{"formula": "Ca₃Sc₄O₉", "sg": "#146", "xc": "MACE-MPA-0 (machine-learned potential)", "remark": "without LO-TO splitting", "top optical phonon [cm-1]": 679}
{"formula": "ZnCd2Al2Te6", "sg": "P1", "xc": "PET-MAD-S 1.6 (machine-learned potential)", "remark": "without LO-TO splitting", "top optical phonon [cm-1]": 307}
{"formula": "La2CdAl7", "sg": "P4mm", "xc": "PET-OMAD-S (machine-learned potential)", "remark": "without LO-TO splitting", "top optical phonon [cm-1]": 382}
{"formula": "BaCaGeBi", "sg": "#47", "case": "cell parameters taken from BaCaSnBi", "xc": "r²SCAN", "remark": "without LO-TO splitting", "top optical phonon [cm-1]": 136}
{"formula": "CaLaNi₂As₂", "sg": "#164", "xc": "PET-OMat-S (machine-learned potential)", "remark": "without LO-TO splitting", "top optical phonon [cm-1]": 238}
{"formula": "ordered Sn₀.₅Ge₀.₅O₂", "sg": "#119", "xc": "r²SCAN", "remark": "without LO-TO splitting", "top optical phonon [cm-1]": 813}
{"formula": "TiWCu", "sg": "#129", "xc": "PET-OMat-S (machine-learned potential)", "remark": "without LO-TO splitting", "top optical phonon [cm-1]": 280}
{"formula": "B1 InSe", "case": "+1% [001] uniaxial strain", "xc": "PBEsol", "remark": "without LO-TO splitting", "top optical phonon [cm-1]": 105, "measured": "unstrained InSe (gamma (layered), R3m): highest zone-centre phonon = 227 cm⁻¹ (Raman)"}